Calculations on tetragonal Al₃BN₂P₂ (space group P4̄m2) with DFT-PBEsol (remark: without LO-TO splitting) yield a highest-frequency Γ mode without LO–TO splitting of 718 1/cm.

With DFT-HSE06, we obtain for Sr3CdS4 (space group Pm-3m) a calculated E_gap of 0.8 eV.

With r2SCAN+rVV10, we obtain for trigonal Pd₃PtS₈ (palladium platinum sulfide) (space group P3̄m1) (remark: doubtful: it includes the strain energy of another functional's geometry) a heat of formation of -0.4 eV/atom.

With DFT (LDA), we obtain for orthorhombic CaCdO₂ (calcium cadmium oxide) (space group Pnma) a directionally averaged hole effective mass (harmonic mean) of 1.384 m_0.

With DFT (LDA), we obtain for hexagonal AgCuGa₂O₄ (silver copper gallium oxide) (space group P6̄m2) a lowest zone-center optical phonon frequency (negative if imaginary) of 36.30 1/cm.

With LC-ωPBE, we obtain for cassiterite (SnO₂) ((100) in-plane biaxial strain of +2%, no out-of-plane cell relaxation) a calculated E_gap of 7.9 eV. In experiments on unstrained SnO2 (P42/mnm), the band gap is 3.6 eV (300 K, optical).

Calculations on 4H-SnS2 (space group P63mc) (+4.5% biaxial strain in the (0001) plane, other dimensions held) with r2SCAN+D3(BJ) yield an avg. NN distance r_NN of 2.618 angstrom, a minimum distance from S to its nearest neighbors of 2.618 angstrom and a distance from S to its farthest first-shell neighbor of 2.618 angstrom.

With PET-OMat-S (machine-learned potential), we obtain for hexagonal Y₂Pt₂Te (yttrium platinum telluride) (space group P6̄m2) a heat of formation of -1.2 eV/atom.

With r2SCAN+rVV10, we obtain for tetragonal GeO (space group I4/m) an atomic volume of 17 Å³ per atom.

With DFT-PBEsol, we obtain for SrV2O6 (space group C2/m) (remark: doubtful: two programs disagree under PBEsol) a polycrystalline Poisson's ratio ν (Hill average) of 0.236 and a longitudinal acoustic velocity (polycrystalline average) of 5.589 km/s.

With r2SCAN+D3(BJ)-ATM, we obtain for Ca4Bi2O (space group I4/mmm) (+4.5% shear strain between [100] and [001]) (remark: without LO-TO splitting) a highest-frequency Γ mode without LO–TO splitting of 328 1/cm.

Calculations on monoclinic TaGa intermetallic (space group P2₁/m) with optB88-vdW yield a density of electronic states g(E) within roughly 0.4 eV on either side of the Fermi level of 0.270 states/eV per atom.